DFT results

With PBE+D3(BJ), we obtain for R-niobium(V) oxide a volumetric mass density of 4.478 g/cc, a nearest-neighbor distance averaged over all atoms of 1.861 angstrom, a cell parameter a of 12.94 angstrom, a lattice parameter b of 3.825 angstrom, a unit-cell edge length c of 3.983 angstrom and a conventional-cell β of 90.66 degrees. Experimentally, Nb2O5 (phase not stated) has a density of 4.47 g/cm³.

Calculations on GeSiO4 (P21/c) with DFT-PBEsol yield a volumetric mass density of 5.286 g/cc and a nearest-neighbor distance averaged over all atoms of 1.787 angstrom.

Calculations on Ag<sub>2</sub>HgSiTe<sub>4</sub> (I-42m) with DFT (r2SCAN) yield a volumetric mass density of 6.278 g/cc, a nearest-neighbor distance averaged over all atoms of 2.643 angstrom, a cell parameter a of 6.324 angstrom, a unit-cell edge length c of 12.63 angstrom and an average Ag-site bond length (4 nearest neighbors) of 2.767 angstrom.

With DFT-PBEsol, we obtain for Sr<sub>2</sub>Mn<sub>2</sub>ZnSb<sub>3</sub> (I4mm) a volumetric mass density of 5.835 g/cc, a nearest-neighbor distance averaged over all atoms of 2.863 angstrom, a cell parameter a of 4.318 angstrom, a unit-cell edge length c of 21.85 angstrom and an average Sb-site bond length (first coordination sphere) of 3.122 angstrom.

Calculations on β-antimony(III) telluride (at 2 GPa) with PBE+D3(BJ) yield a volumetric mass density of 7.118 g/cc, a nearest-neighbor distance averaged over all atoms of 2.894 angstrom and a shortest Sb nearest-neighbor distance of 2.885 angstrom. In experiments on Sb2Te3 (R-3m) at ambient pressure, the density is 6.44 g/cm³ (298 K).

Calculations on Zn2SSe (P-4m2) with DFT-PBEsol yield a volumetric mass density of 4.840 g/cc, a nearest-neighbor distance averaged over all atoms of 2.359 angstrom, a cell parameter a of 3.885 angstrom, a unit-cell edge length c of 5.494 angstrom and a shortest Zn nearest-neighbor distance of 2.338 angstrom.

With DFT-PBEsol, we obtain for SrGa<sub>2</sub> (strontium digallide) (P6/mmm) a volumetric mass density of 5.030 g/cc, a nearest-neighbor distance averaged over all atoms of 2.792 angstrom, a cell parameter a of 4.297 angstrom, a unit-cell edge length c of 4.688 angstrom and an average Sr-site bond length (12 nearest neighbors) of 3.413 angstrom. Experiment gives it a = 4.345 Å (AlB2 type).

With DFT-PBEsol, we obtain for NbTaC<sub>2</sub> (R-3m) a volumetric mass density of 11.25 g/cc, a nearest-neighbor distance averaged over all atoms of 2.219 angstrom, a cell parameter a of 3.143 angstrom, a unit-cell edge length c of 15.41 angstrom and an average Nb-site bond length (6 nearest neighbors) of 2.232 angstrom.

Calculations on YScIn<sub>2</sub>N<sub>4</sub> (Cm) with DFT (r2SCAN) yield a volumetric mass density of 6.757 g/cc, a nearest-neighbor distance averaged over all atoms of 2.296 angstrom, a cell parameter a of 11.00 angstrom, a lattice parameter b of 3.328 angstrom, a unit-cell edge length c of 5.710 angstrom and a conventional-cell β of 99.33 degrees.

Calculations on Ge<sub>2</sub>Sb<sub>2</sub>Te<sub>5</sub> (GST-225) (P-1) (P-1 order with 61% unlike pairs) with DFT-PBEsol yield a volumetric mass density of 6.340 g/cc, a nearest-neighbor distance averaged over all atoms of 2.875 angstrom, a cell parameter a of 7.329 angstrom, a lattice parameter b of 7.343 angstrom and a unit-cell edge length c of 11.21 angstrom. When Ge2Sb2Te5 (trigonal, P-3m1) is measured, the density is 6.35 g/cm³ (single crystal, X-ray density).

Calculations on HgAsSe<sub>3</sub> (C2/m) with PBE+D3(BJ) yield a volumetric mass density of 6.605 g/cc, a nearest-neighbor distance averaged over all atoms of 2.438 angstrom, a cell parameter a of 6.664 angstrom, a lattice parameter b of 11.51 angstrom, a unit-cell edge length c of 6.725 angstrom and a conventional-cell β of 92.41 degrees.

Calculations on FeSb<sub>2</sub> (iron diantimonide) (Pnnm) (started as Pnn2) with DFT-PBEsol yield a volumetric mass density of 8.588 g/cc, a nearest-neighbor distance averaged over all atoms of 2.525 angstrom, a cell parameter a of 5.774 angstrom, a lattice parameter b of 6.429 angstrom, a unit-cell edge length c of 3.119 angstrom and a shortest Fe nearest-neighbor distance of 2.525 angstrom. As measured, it has a density of 8.27 g/cm³ (seinajokite, marcasite type) and a = 5.825, b = 6.531, c = 3.195 Å (marcasite, X-ray diffraction, on the paper's own axes).

Calculations on Ga<sub>2</sub>AlP<sub>3</sub> (Imm2) with DFT-PBEsol yield a volumetric mass density of 3.547 g/cc, a nearest-neighbor distance averaged over all atoms of 2.357 angstrom, a cell parameter a of 3.856 angstrom, a lattice parameter b of 11.56 angstrom, a unit-cell edge length c of 5.446 angstrom and an average P-site bond length (4 nearest neighbors) of 2.360 angstrom.

Calculations on Au<sub>2</sub>As<sub>2</sub>S<sub>3</sub>TeSe<sub>2</sub> (Cm) with DFT-PBE yield a volumetric mass density of 5.534 g/cc, a nearest-neighbor distance averaged over all atoms of 2.405 angstrom, a cell parameter a of 10.36 angstrom, a lattice parameter b of 8.096 angstrom, a unit-cell edge length c of 8.363 angstrom and a conventional-cell β of 127.6 degrees.

With DFT-PBEsol, we obtain for HfZr<sub>2</sub>SiO<sub>8</sub> (P-4m2) a volumetric mass density of 6.797 g/cc, a nearest-neighbor distance averaged over all atoms of 1.982 angstrom, a cell parameter a of 3.468 angstrom, a unit-cell edge length c of 10.50 angstrom and an average Si-site bond length (4 nearest neighbors) of 1.908 angstrom.

With DFT-PBE, we obtain for CaMnS3 (P63mc) a volumetric mass density of 3.103 g/cc, a nearest-neighbor distance averaged over all atoms of 2.433 angstrom, a cell parameter a of 6.406 angstrom, a unit-cell edge length c of 5.757 angstrom and an average Ca-site bond length (12 nearest neighbors) of 3.317 angstrom.

With DFT-PBEsol, we obtain for Al<sub>3</sub>NAsSb (P3m1) a volumetric mass density of 4.037 g/cc, a nearest-neighbor distance averaged over all atoms of 2.234 angstrom, a cell parameter a of 3.790 angstrom and a unit-cell edge length c of 19.28 angstrom.

With DFT (r2SCAN), we obtain for CrMoCSi (R3m) a volumetric mass density of 6.662 g/cc, a nearest-neighbor distance averaged over all atoms of 2.151 angstrom, a cell parameter a of 2.921 angstrom and an average Cr-site bond length (3 nearest neighbors) of 1.954 angstrom.

With DFT-PBE, we obtain for Li2GaAlGe2 (Ima2) a volumetric mass density of 3.860 g/cc, a nearest-neighbor distance averaged over all atoms of 2.608 angstrom, a cell parameter a of 8.538 angstrom, a lattice parameter b of 8.539 angstrom and a unit-cell edge length c of 12.08 angstrom.

Calculations on Al<sub>2</sub>AsSb (R3m) with DFT (LDA) yield a volumetric mass density of 4.114 g/cc, a nearest-neighbor distance averaged over all atoms of 2.496 angstrom, a cell parameter a of 4.148 angstrom, a unit-cell edge length c of 20.37 angstrom and an average Al-site bond length (4 nearest neighbors) of 2.544 angstrom.

Calculations on Sn<sub>2</sub>SSe (Pmc2<sub>1</sub>) with rVV10 yield a volumetric mass density of 5.258 g/cc, a nearest-neighbor distance averaged over all atoms of 2.721 angstrom, a cell parameter a of 4.155 angstrom, a lattice parameter b of 4.526 angstrom, a unit-cell edge length c of 11.70 angstrom and an average Sn-site bond length (3 nearest neighbors) of 2.768 angstrom.

Calculations on ScTaSbP (P6<sub>3</sub>mc) with DFT-PBEsol yield a volumetric mass density of 8.165 g/cc and a nearest-neighbor distance averaged over all atoms of 2.580 angstrom.

With PBE+D3(BJ), we obtain for ZrSnTe<sub>4</sub> (P2/m) a volumetric mass density of 6.534 g/cc, a nearest-neighbor distance averaged over all atoms of 2.904 angstrom, a cell parameter a of 6.347 angstrom, a lattice parameter b of 3.923 angstrom, a unit-cell edge length c of 7.353 angstrom and a conventional-cell β of 90.50 degrees.

Calculations on HfTaAlC (P6<sub>3</sub>mc) with DFT (r2SCAN) yield a volumetric mass density of 10.85 g/cc and a nearest-neighbor distance averaged over all atoms of 2.372 angstrom.

With DFT-PBE, we obtain for Ce2Ni2In (P4/mbm) a volumetric mass density of 8.197 g/cc, a nearest-neighbor distance averaged over all atoms of 2.794 angstrom, a cell parameter a of 7.537 angstrom, a unit-cell edge length c of 3.655 angstrom and an average Ce-site bond length (6 nearest neighbors) of 2.886 angstrom. Experiment gives it a = 7.53, c = 3.722 Å (polycrystal, X-ray powder diffraction).

With DFT-PBE, we obtain for ZrHfGe<sub>2</sub> (Pmmn) a volumetric mass density of 8.983 g/cc, a nearest-neighbor distance averaged over all atoms of 2.756 angstrom, a cell parameter a of 3.970 angstrom, a lattice parameter b of 7.630 angstrom, a unit-cell edge length c of 5.066 angstrom and an average Hf-site bond length (10 nearest neighbors) of 2.993 angstrom.

Calculations on SrCaZn<sub>4</sub>Bi<sub>4</sub> (P2/m) with DFT-PBEsol yield a volumetric mass density of 7.384 g/cc, a nearest-neighbor distance averaged over all atoms of 2.866 angstrom, a cell parameter a of 7.607 angstrom, a lattice parameter b of 4.585 angstrom, a unit-cell edge length c of 7.902 angstrom and a conventional-cell β of 91.25 degrees.

Calculations on AgCrSSe (R3m) with DFT-PBE yield a volumetric mass density of 5.996 g/cc, a nearest-neighbor distance averaged over all atoms of 2.557 angstrom, a cell parameter a of 3.622 angstrom, a unit-cell edge length c of 19.81 angstrom and an average Ag-site bond length (6 nearest neighbors) of 2.853 angstrom.

With DFT-PBE, we obtain for NaLiNb2O6 (R32) a volumetric mass density of 4.489 g/cc, a nearest-neighbor distance averaged over all atoms of 2.035 angstrom, a cell parameter a of 5.392 angstrom, a unit-cell edge length c of 13.74 angstrom and an average Na-site bond length (12 nearest neighbors) of 2.762 angstrom.

With DFT-PBE, we obtain for RuIrNiSi6 (P3m1) a volumetric mass density of 6.498 g/cc, a nearest-neighbor distance averaged over all atoms of 2.408 angstrom, a cell parameter a of 3.948 angstrom, a unit-cell edge length c of 9.851 angstrom and an average Ir-site bond length (8 nearest neighbors) of 2.465 angstrom.

Calculations on CaMg<sub>2</sub>N<sub>2</sub> (calcium magnesium nitride) (P-3m1) with DFT-PBE yield a volumetric mass density of 2.894 g/cc, a nearest-neighbor distance averaged over all atoms of 2.228 angstrom, a cell parameter a of 3.555 angstrom, a unit-cell edge length c of 6.117 angstrom and an average N-site bond length (7 nearest neighbors) of 2.363 angstrom. In experiments on it, a = 3.54, c = 6.091 Å.

With r²SCAN+D3(BJ), we obtain for Al<sub>2</sub>NP (P3m1) a volumetric mass density of 3.001 g/cc, a nearest-neighbor distance averaged over all atoms of 2.105 angstrom, a cell parameter a of 3.326 angstrom, a unit-cell edge length c of 17.15 angstrom and an average Al-site bond length (first coordination sphere) of 2.134 angstrom.